First-principles data

## Cu7CaO12 (space group Im-3)
DFT-r2SCAN results
volume: 9.4 Å³ per atom

## CdCaRb2F6 (space group P4/mcc)
DFT-r2SCAN results
volume: 17.3 Å³ per atom

## Ca2La3Ge3 (space group P63/mcm)
DFT-r2SCAN results
volume: 29.4 Å³ per atom

## BiY2Ba2RaLi3O9 (space group C222_1)
DFT-r2SCAN results
volume: 15.2 Å³ per atom

## Mo2IrScO8 (space group Immm)
r2SCAN+U results
volume: 11.3 Å³ per atom

## Ac2TeSe (space group P63/mmc)
r2SCAN+rVV10 results
volume: 34.4 Å³ per atom

## ZnAu2Ir2Ti4 (space group I4/mmm)
DFT-r2SCAN results
volume: 15.7 Å³ per atom

## CuSr2O2Cl (space group R-3m)
DFT-r2SCAN results
volume: 21.3 Å³ per atom
experiment: CuSr2O2Cl (P3121): volume 21.34 Å³/atom (diffraction)

## ZnH(OH) (space group P3m1)
DFT-r2SCAN results
volume: 10.1 Å³ per atom

## Co2ZrGe2 (space group I4/mmm)
DFT-r2SCAN results
volume: 14.5 Å³ per atom

## HgPb26Se27 (space group Fm-3m), spin polarisation off
HSEsol results
volume: 28.0 Å³ per atom

## SnIn2Se (space group I-42d)
r2SCAN+rVV10 results
volume: 32.6 Å³ per atom

## ZnLu2Se4 (space group Fd-3m)
DFT-r2SCAN results
volume: 25.6 Å³ per atom

## InClF2 (space group Cmcm)
r2SCAN+rVV10 results
volume: 20.8 Å³ per atom

## Fe (space group Cm)
DFT-r2SCAN results
volume: 12.3 Å³ per atom
experiment: Fe (Im-3m): volume 11.73 Å³/atom (diffraction)

## TaS2 (space group P-62c)
r2SCAN+rVV10 results
volume: 20.3 Å³ per atom
experiment: TaS2 (Fmm2): volume 35.06 Å³/atom (diffraction)

## NbTiHf4Mg2N8 (space group I4/mmm)
DFT-r2SCAN results
volume: 10.9 Å³ per atom

## Al18Zn5O32 (space group Cmm2)
DFT-HSE06 results
volume: 9.4 Å³ per atom

## Zr4SiB2N2 (space group P-6m2)
DFT-r2SCAN results
volume: 12.9 Å³ per atom

## ZnRuNi6 (space group I4_1/amd)
DFT-r2SCAN results
volume: 11.1 Å³ per atom

## AgCu2TaTe4 (space group P-42m)
DFT-r2SCAN results
volume: 28.6 Å³ per atom

## W12Ta10BaAs4 (space group P4/mmm)
r2SCAN+rVV10 results
volume: 18.2 Å³ per atom

## NbCaF6 (space group R-3m)
DFT-r2SCAN results
volume: 18.9 Å³ per atom

## wadsleyite-type Mn2GeO4
r2SCAN+U results
volume: 11.4 Å³ per atom

## Ga9CdHg3Pd3Ir8 (space group Pmm2)
DFT-r2SCAN results
volume: 15.3 Å³ per atom

## FeMnO2 (space group C2/m)
r2SCAN+U results
volume: 10.6 Å³ per atom

## WSeS (space group Pnnm)
DFT-r2SCAN results
volume: 20.4 Å³ per atom

## Hf3N4 (space group I-43m)
DFT-r2SCAN results
volume: 13.3 Å³ per atom
experiment: Hf3N4 (I-43d): volume 10.75 Å³/atom (diffraction)

## Pd4KSe2Cl4 (space group P-42m)
DFT-r2SCAN results
volume: 24.3 Å³ per atom

## Sc6TaTe7I7 (space group R32)
r2SCAN+D4 results
volume: 35.0 Å³ per atom

## Sc5BiTe4 (space group Immm)
r2SCAN+rVV10 results
volume: 25.5 Å³ per atom

## Li2SiTeSe2 (space group Cmc21)
r2SCAN+rVV10 results
volume: 24.8 Å³ per atom